{"compound": "ordered AlAs0.5Sb0.5", "space_group": "R3m", "system": "(11-20) surface plane, 4.2-Å-thick slab", "method": "HSE06@PBE", "calculated band gap [eV]": 2.34}
{"compound": "PbSnO2", "space_group": "P4mm", "system": "freestanding sheet, 3-layer-thick film", "method": "rev-vdW-DF2", "remark": "doubtful: the gap is so narrow that the bands may be crossed or inverted", "calculated band gap [eV]": 0.04}
{"compound": "LaRu2As2", "space_group": "I4/mmm", "system": "(100) surface plane, 8.4-Å-thick slab", "method": "DFT-PBE", "calculated band gap [eV]": 0.00, "measured": "bulk LaRu2As2 (I4/mmm): band gap = 0 eV (a metal, no gap)"}
{"compound": "ordered In0.2Al0.8P0.6As0.4", "space_group": "R3m", "method": "DFT-PBE", "calculated band gap [eV]": 1.35}
{"compound": "ordered In0.75Al0.25P", "space_group": "Pmm2", "method": "WC", "calculated band gap [eV]": 0.84, "measured": "In0.75Al0.25P (alloy, P63mc): band gap = 2.05 eV (nanostructure, 300 K, cathodoluminescence)"}
{"compound": "monoclinic disilver carbonate", "method": "HSE06@PBE", "calculated band gap [eV]": 1.82, "measured": "band gap = 2.5 eV (monoclinic)"}
{"compound": "lithium aluminum disulfide (LiAlS2)", "space_group": "R3m", "method": "DFT-PBEsol", "calculated band gap [eV]": 1.50}
{"compound": "indium mononitride (InN)", "space_group": "F-43m", "system": "(110) surface plane, 10.6-Å-thick slab", "method": "DFT-HSE06", "calculated band gap [eV]": 1.10, "measured": "bulk InN (zincblende, F-43m): band gap = 0.61 eV (direct)"}